DFT results

Crystal	Symmetry	Case	observed	Method	Remark	Formation enthalpy [eV per atom]
tetragonal NiSrBaAsO6	P4/nmm, No. 129	-	-	rSCAN	doubtful: it includes the strain energy of another functional's geometry	-2.00
InGa4AlAs6	Cm	-	-	DFT (PBEsol)	-	-0.29
hexagonal gold manganese phosphide (AuMnP)	P-62m, No. 189	-	-	DFT (PBEsol)	-	0.13
Zr3Ta3Sb4	Amm2	-	-	PET-OMat-S (machine-learned potential)	-	-0.17
orthorhombic Au-Cu-Sn compound AuCuSn2	Imm2, No. 44	-	-	DFT-LDA	-	-0.14
rhombohedral BiSbSTe2	R3m, No. 160	-	-	r2SCAN meta-GGA	doubtful: it includes the strain energy of another functional's geometry	-0.24
trigonal Ge2Ga2Te5	P-3m1, No. 164	-	-	DFT (PBEsol)	doubtful: it includes the strain energy of another functional's geometry	-0.24
Dy3Mn2Co9B4	P6/mmm	-	-	DFT (PBE)	-	-0.39
monoclinic Al2In2PAs3	Pm, No. 6	-	-	r2SCAN meta-GGA	doubtful: it includes the strain energy of another functional's geometry	-0.51
corundum V2O3	R-3c	-	formation enthalpy = -1226 kJ/mol (298 K)	RPBE	doubtful: it includes the strain energy of another functional's geometry	-2.02
tetragonal barium hafnium lead oxide (Ba2HfPbO6)	P4/mmm, No. 123	-	-	PW91	doubtful: it includes the strain energy of another functional's geometry	-2.60
orthorhombic TiZnO2Cl2	Pmm2, No. 25	-	-	PBE+D3(BJ)	-	-2.00
orthorhombic Au-Cu-Sn compound AuCuSn8	C222, No. 21	-	-	DFT (PBEsol)	-	-0.07
monoclinic tantalum tungsten hafnium carbide (Ta4WHf2C7)	Cm, No. 8	-	-	PET-MAD-S 1.6 (machine-learned potential)	-	-0.74
WTiSSe3	P3m1	-	-	optB88-vdW	doubtful: it includes the strain energy of another functional's geometry	-0.87
rhombohedral calcium zinc tin oxide (CaZnSn2O6)	R3, No. 146	-	-	SevenNet-l3i5 (machine-learned potential)	-	-1.88
tetragonal copper selenide (Cu3Se2)	P4mm, No. 99	-	Cu3Se2 (P-421m): formation enthalpy = -94.6 kJ/mol (powder, 298.15 K, EMF)	WC	-	-0.04
monoclinic Ni4B3	-	-	Ni4B3 (orthorhombic, Pnma): formation enthalpy = -179.1 kJ/mol (298 K)	DFT (PBEsol)	-	-0.34
tetragonal Lu-Fe-In compound Lu2Fe2In	P4/mbm, No. 127	-	-	DFT (PBE)	-	-0.18
orthorhombic Ti-W compound TiW	Cmmm, No. 65	-	-	DFT (PBE)	-	-0.01
rhombohedral NaLiSbNbO6	R3, No. 146	-	-	r2SCAN meta-GGA	-	-2.26
ReSSe	-	nanosheet	-	DFT (PBE)	-	-0.17
cubic Co-Ga compound CoGa4	Im-3m, No. 229	-	-	r2SCAN meta-GGA	doubtful: it includes the strain energy of another functional's geometry	-0.07
Hf2WTiO8	Pm	-	-	r2SCAN meta-GGA	doubtful: it includes the strain energy of another functional's geometry	-3.21
BiSb	F-43m	-	-	TPSS	-	0.29
tetragonal Ga2BC2	I4/mmm, No. 139	-	-	r2SCAN+SOC	-	0.65
Co2Pd2GeSi3	Pm	-	-	MACE-MPA-0 (machine-learned potential)	-	-0.48
tetragonal lithium zinc tin sulfide (Li2ZnSnS4)	I-4, No. 82	-	-	vdW-DF-cx	-	-1.08
tetragonal lead hafnium titanium oxide (Pb2HfTiO6)	P4mm, No. 99	-	-	r2SCAN meta-GGA	-	-2.73
Pb2HfSnO6	P4/mmm	-	-	DFT-LDA	doubtful: it includes the strain energy of another functional's geometry	-2.30
HfZrCl8	P2	-	-	DFT (PBE)	doubtful: it includes the strain energy of another functional's geometry	-1.88
tetragonal iron chromium vanadium oxide (FeCrVO6)	P42nm, No. 102	-	-	PBE+U	-	-2.00